Simulation summary

At the DFT-r2SCAN level, K2B12H12 (space group Fm-3) (remark: without LO-TO splitting) shows a top zone-centre optical mode of 2603 cm^-1. According to r2SCAN+U, FeTiF6 (space group C2) (remark: has imaginary modes; without LO-TO splitting) has a top zone-centre optical mode of 703 cm^-1. At the r2SCAN+rVV10 level, Sn2S3 (space group P2_1/m) (remark: without LO-TO splitting) shows a top zone-centre optical mode of 313 cm^-1. At the DFT-r2SCAN level, HoVO4 (space group I41/a) (remark: without LO-TO splitting) shows a top zone-centre optical mode of 849 cm^-1. As measured, HoVO4 (I41/amd) has a highest zone-centre phonon of 891 cm⁻¹ (Raman).